Calculated properties

B3Si in Imma, Fe substituting for Si (site 1 of 2), 1 in 8 | HSE06 hybrid DFT (remark: doubtful) | calculated widest gap near the Fermi level: 0.583 eV | calculated gap between filled and empty levels: 0.583 eV [experimental value: undoped B3Si (Imma): band gap 2.0 eV (diffuse reflectance)]
Ag4CdGe2S7 in Cc, monoclinic, Zn at the Ge position (Zn_Ge) (site 2 of 2), substituted fraction x = 1/4 | HSE06 hybrid DFT | substitution energy: 1.6 eV
HfTiNbN3 in P3m1, trigonal | HSE06 hybrid DFT (remark: doubtful: it includes the strain energy of another functional's geometry) | formation energy: -1.5 eV per atom
Rh3CoGa4(110) surface in P4/mmm, tetragonal, slab thickness = 10.5 Å | HSE06 hybrid DFT | density of states within about 0.2 eV of the Fermi level: 0.279 states/eV per atom | spin polarisation near the Fermi level: 9.56 % | largest spin moment on one atom: 1.708 μB
Zr6NO2 in Pnnm | r2SCAN meta-GGA | density of states within about 0.4 eV of the Fermi level: 0.531 states/eV per atom
Hf3RhCu2(110) surface in P4/mmm, tetragonal, slab thickness = 9.2 Å | DFT (PBEsol) | work function: 4.0 eV
Mn6Ge2P(10-10) surface in P-62m, hexagonal, slab thickness = 10.9 Å | HSE06 hybrid DFT | density of states within about 0.2 eV of the Fermi level: 0.447 states/eV per atom | spin polarisation near the Fermi level: -29.72 % | largest spin moment on one atom: 4.023 μB
Zr3Co2PtAl3 in P-62m, Ru substituting for Co, 1 in 6 | HSE06 hybrid DFT | substitution energy: -1.0 eV
AuAlS2(110) surface in P2/c, monoclinic, slab thickness = 15.7 Å | HISS (remark: doubtful: it includes the strain energy of another functional's geometry) | surface energy: 0.6 J/m²
orthorhombic AgInS2(100) surface, slab thickness = 10.5 Å | DFT (PBEsol) | ionization potential: 5.7 eV
Sr2Cu2ZnO2S2(100) surface in I4/mmm, tetragonal, slab thickness = 6.0 Å | HSE06 hybrid DFT | mean distance to the nearest neighbour: 2.245 Å | distance between the film's outermost nuclei: 4.320 Å | shortest distance between two atoms: 2.002 Å
KNa2AsI6 in R3, rhombohedral, Ge at the As position (Ge_As), substituted fraction x = 1/4 | DFT (PBEsol) | net spin moment of the cell: 1 μB | largest spin moment on one atom: 0.175 μB
Cr4SbSe8 in R-3m, rhombohedral, neutral vacancy on the Se sublattice (V_Se) (3-fold site), 26-atom supercell | r2SCAN meta-GGA | mean outward shift of the defect site's first shell of neighbours: 0.214 Å | largest shift of a host atom: 0.214 Å
ordered InP0.6Sb0.4(100) surface in C2, monoclinic, slab thickness = 4.8 Å | r2SCAN meta-GGA | work function: 4.2 eV
ScTaAl4 in F-43m, cubic, neutral vacancy on the Sc sublattice (V_Sc), 24-atom supercell | r2SCAN meta-GGA | mean outward shift of the defect site's first shell of neighbours: -0.004 Å | largest shift of a host atom: 0.023 Å
SrGa2B2O7 in Cmcm, N substituting for O (site 4 of 4), 3.57% N | r2SCAN+D3(BJ)-ATM (remark: doubtful) | calculated widest gap near the Fermi level: 2.787 eV
Ta2Ti3WMo10 in Pmmm, orthorhombic | DFT (PBEsol) | density of states within about 0.4 eV of the Fermi level: 0.806 states/eV per atom | shear modulus (Hill average): 85.63 GPa | Young's modulus (Hill average): 229.6 GPa | highest zone-centre vibration of the computed cell: 295.1 cm⁻¹ | energy of mixing from TaW2Mo5 and TaTi2Mo5 in the P42/mmc structure: -25.61 meV/atom | Poisson's ratio (Hill average): 0.341
RbAuS2O8 in P-1, triclinic, neutral Cu at an interstitial site (Cu_i), 36-atom supercell | EV93 | calculated widest gap near the Fermi level: 2.530 eV | calculated gap between filled and empty levels: 0.624 eV
ordered Pb2CdS1.5Se1.5(010) surface in C2/m, monoclinic, slab thickness = 6.2 Å | DFT-LDA | calculated band gap: 0.0 eV
ordered Zr4PtIn1.5Ga1.5 in I4/mmm, tetragonal | HSE06 hybrid DFT | volume: 20 Å³ per atom
ordered Zn0.25Hg0.75S0.5Te0.25Se0.25 in Imm2, orthorhombic | PET-OMAD-S (machine-learned potential) | highest zone-centre vibration of the computed cell: 261.1 cm⁻¹
TaNbC2 in I41/amd, (001) surface, 8.9 Å film | DFT (PBEsol) | work function: 3.7 eV
B5N2P2As in I-4m2, tetragonal | DFT (PBEsol) | formation energy: -0.2 eV per atom
NaZr2AsTe2 in R-3m, rhombohedral | r2SCAN meta-GGA | volume: 25 Å³ per atom